{"compound": "CSSn₂", "space_group": "P6₃/mmc", "method": "DFT (PBEsol)", "crystal density [g cm⁻³]": 6.644, "⟨dNN⟩ [Å]": 2.525, "cell parameter a [Å]": 3.568, "unit cell dimension c [Å]": 12.76, "Sn-site bond length averaged over the 3 nearest neighbours [Å]": 2.434}
{"compound": "CoNiO₆Ti₂", "space_group": "R3", "system": "+1% uniaxial strain along [0001]", "method": "rigid-ion Morse (force field)", "volume [Å3/atom]": 11}
{"compound": "BaO₆SrZr₂", "space_group": "R3m", "method": "DFT (r2SCAN)", "effective mass of electrons [m_0]": 0.53}
{"compound": "GeVCSn", "space_group": "P3m1", "method": "PET-OMat-S (machine-learned potential)", "remark": "not the ground state", "B0 [GPa]": 67}
{"compound": "MnP-type NiSi", "space_group": "Pnma", "system": "-0.8% biaxial strain in the (001) plane", "method": "DFT (LDA)", "E_strained − E_unstrained [meV per atom]": 1.614, "average in-plane stress (tensile positive) [GPa]": -2.821}
{"compound": "KNbO3", "space_group": "Pm-3m", "system": "+1% biaxial strain in the (001) plane", "experimental value": "unstrained KNbO3 (P4mm): volume 12.98 Å³/atom (diffraction)", "method": "MACE-MPA-0 (machine-learned potential)", "volume [Å3/atom]": 14}
{"compound": "AsI₃", "space_group": "R3̄", "system": "+0.8% uniaxial strain along [1-100]", "method": "HSE06@PBE", "computed minimum vertical band gap [eV]": 2.895}
{"compound": "CdO₂Pd", "space_group": "P4/mmm", "method": "DFT (LDA)", "electronic density of states near the Fermi level (within about 0.2 eV) [states/eV per atom]": 0.419, "Fermi-surface average of vF [10⁵ m/s]": 3.753}
{"compound": "BiIn₂P", "space_group": "R3m", "method": "PET-OMat-S (machine-learned potential)", "volume [Å3/atom]": 33}
{"compound": "TiMnPb2Si2", "space_group": "C2/m", "method": "DFT (PBEsol)", "volume [Å3/atom]": 19}
{"compound": "Mg₂O₇Zn₅", "space_group": "Cm", "system": "+2.4% biaxial strain in the (001) plane", "method": "rigid-ion Morse (force field)", "volume [Å3/atom]": 12}
{"compound": "Al₇InN₈", "space_group": "P3m1", "system": "+2% biaxial strain in the (10-10) plane", "method": "DFT (PBEsol)", "directional harmonic mean hole mass ⟨1/mh*⟩⁻¹ [m_0]": 0.747, "average in-plane stress (tensile positive) [GPa]": 7.235}
{"compound": "tetragonal NbRu", "system": "at 20 GPa", "method": "DFT (PBEsol)", "Fermi-surface average of vF [10⁵ m/s]": 5.005}
{"compound": "SrTiO3", "space_group": "P4mm", "system": "+1.6% biaxial strain in the (001) plane", "method": "DFT (r2SCAN)", "frequency of the lowest Γ-point optical mode (negative values denote imaginary frequencies) [1/cm]": -182.6}
{"compound": "BaMgBiCl", "space_group": "P4/nmm", "method": "DFT (PBE)", "electronic density of states near the Fermi level (within about 0.2 eV) [states/eV per atom]": 0.269}
{"compound": "MoS₂Se₆W₃", "space_group": "P3m1", "system": "+1.2% uniaxial strain along [11-20]", "method": "rev-vdW-DF2", "directional harmonic mean hole mass ⟨1/mh*⟩⁻¹ [m_0]": 0.929}
{"compound": "Ge₆Si₅Sn", "space_group": "Pm", "system": "-1.6% uniaxial strain along [100]", "method": "DFT (LDA)", "remark": "doubtful: the gap is so narrow that the bands may be inverted", "directional harmonic mean hole mass ⟨1/mh*⟩⁻¹ [m_0]": 0.149}
{"compound": "AlB2-type ZrB2", "space_group": "P6/mmm", "system": "+3.6% uniaxial strain along [11-20]", "experimental value": "unstrained ZrB2 (P6/mmm): volume 10.18 Å³/atom (diffraction)", "method": "DFT (r2SCAN)", "volume [Å3/atom]": 11}
{"compound": "Co₁₀Fe₃Mn", "space_group": "P3m1", "method": "PET-OMat-S (machine-learned potential)", "enthalpy of formation [eV/atom]": 0.0}
{"compound": "BiMn₂Sb", "space_group": "P6̄m2", "method": "PET-OMat-S (machine-learned potential)", "volume [Å3/atom]": 22}
{"compound": "Al₂AsP", "space_group": "Cm", "method": "PET-OMat-S (machine-learned potential)", "volume [Å3/atom]": 22}
{"compound": "Ba₃O₈SrZr₂", "space_group": "Amm2", "system": "-1.5% uniaxial strain along [001]", "method": "DFT (r2SCAN)", "cell parameter a [Å]": 5.933, "b lattice parameter [Å]": 5.933, "unit cell dimension c [Å]": 13.10, "crystal density [g cm⁻³]": 5.833, "⟨dNN⟩ [Å]": 2.219, "minimum first-shell coordination distance d_min of Ba [Å]": 2.510}
{"compound": "MoSe₄Sn", "system": "2D sheet, +2.4% uniaxial strain in its plane, at right angles to a shortest lattice vector", "method": "DFT (LDA)", "remark": "doubtful", "E_strained − E_unstrained [meV per atom]": 3.605}
{"compound": "Bi2Te3", "system": "sheet, +2.25% biaxial strain in its plane", "method": "HSE06+D4", "E_vac − E_VBM [eV]": 5.9}
{"compound": "WMoC", "space_group": "Pnc2", "system": "+3% uniaxial strain along [100]", "method": "DFT (r2SCAN)", "largest W–ligand distance in the first coordination shell [Å]": 2.131, "mean transverse normal strain [%]": -0.819}
{"compound": "GeHfO₈SnZr", "space_group": "Pm", "system": "-1% uniaxial strain along [001]", "method": "GW (G0W0@PBEsol)", "computed band gap Eg [eV]": 3.8}
{"compound": "CrF₂", "space_group": "P2₁/c", "method": "r2SCAN+rVV10", "computed band gap Eg [eV]": 1.4}
{"compound": "Ge₅Si₄Sn", "space_group": "I4̄", "method": "PET-OMat-S (machine-learned potential)", "frequency of the lowest Γ-point optical mode (negative values denote imaginary frequencies) [1/cm]": 92.50}
{"compound": "Mo₂Ta", "space_group": "Fmmm", "system": "+1.5% biaxial strain in the (001) plane, other dimensions held", "method": "DFT (PBE)", "⟨dNN⟩ [Å]": 2.741, "minimum first-shell coordination distance d_min of Mo [Å]": 2.710, "largest Mo–ligand distance in the first coordination shell [Å]": 3.263}
{"compound": "MoTe₄W", "space_group": "P6̄m2", "method": "rVV10", "effective mass of electrons [m_0]": 0.50}
{"compound": "Co₃PtSi₄", "space_group": "R3", "method": "GFN1-xTB (tight binding)", "remark": "without LO-TO splitting", "top zone-centre optical mode [1/cm]": 391}
{"compound": "Al₆As₅P", "space_group": "Pm", "method": "DFT (PBEsol)", "effective mass of electrons [m_0]": 0.30}